{"compound": "scandium indium gallium nitride (Sc2InGaN4)", "space_group": "No. 11", "system": "(001)-plane biaxial strain: -0.8%", "method": "PBEsol", "volume per atom [Å³ per atom]": 11.0}
{"compound": "HFeS2", "space_group": "No. 63", "method": "PBE", "remark": "doubtful", "volume per atom [Å³ per atom]": 13.9}
{"compound": "Zn4S2SeTe", "space_group": "No. 156", "method": "PET-OMat-S (machine-learned potential)", "volume per atom [Å³ per atom]": 23.3}
{"compound": "Ti3VO8", "space_group": "Cm", "system": "-0.5% biaxial strain in the (001) plane", "method": "PBE", "volume per atom [Å³ per atom]": 11.5}
{"compound": "YGaO3", "space_group": "P63/mmc", "system": "at 3 GPa", "method": "PBEsol", "volume per atom [Å³ per atom]": 12.1}
{"compound": "hafnium niobium nitride (HfNb5N6)", "space_group": "No. 187", "system": "-1.2% [11-20] uniaxial strain", "method": "PBEsol", "volume per atom [Å³ per atom]": 10.5}
{"compound": "B11 ZrAg", "space_group": "P4/nmm", "method": "MACE-MPA-0 (machine-learned potential)", "remark": "doubtful: it relaxed to a cell whose proportions differ from the given one's by over 8%", "volume per atom [Å³ per atom]": 20.1, "experiment": "volume = 19.85 Å³/atom (diffraction)"}
{"compound": "cobalt nickel silicide (CoNi3Si2)", "space_group": "No. 11", "system": "(001)-plane biaxial strain: +2.4%", "method": "PET-OMat-S (machine-learned potential)", "volume per atom [Å³ per atom]": 11.2}